| compound | space group | observed | method | atomic volume [Å³/atom] |
|---|---|---|---|---|
| Y4Sn3Si | Amm2, No. 38 | - | r2SCAN | 26 |
| BaRh3Ga2 | P6/mmm, No. 191 | - | r2SCAN | 18 |
| NdPtSiF | P4/nmm, No. 129 | - | r2SCAN | 17 |
| Ti2NH | R-3m, No. 166 | - | r2SCAN | 9 |
| Pr3Ta2N6 | I4/mmm, No. 139 | - | r2SCAN | 15 |
| Si(OH)F3 | Pc | - | r2SCAN+rVV10 | 9 |
| HfRh6Si4 | P-6m2 | - | r2SCAN | 14 |
| cubic perovskite RbMgF3 | Pm-3m | - | r2SCAN+rVV10 | 13 |
| PaO(IO4) | P212121, No. 19 | - | r2SCAN | 14 |
| LiSb3O4Br2 | P1, No. 1 | - | r2SCAN | 19 |
| La2YbPd2 | Cmmm | - | PBE | 29 |
| Sr8H8I5Br3 | Pm, No. 6 | - | r2SCAN | 25 |
| elpasolite-type K2NaGaF6 | - | - | r2SCAN+rVV10 | 14 |
| Ti6AlC2H | R3m, No. 160 | - | r2SCAN | 13 |
| NaHoIn7 | P4/mmm, No. 123 | - | r2SCAN | 27 |
| kyawthuite (BiSbO4) | C2/c | volume 12.86 Å³/atom (293 K, diffraction) | HSE06 | 13 |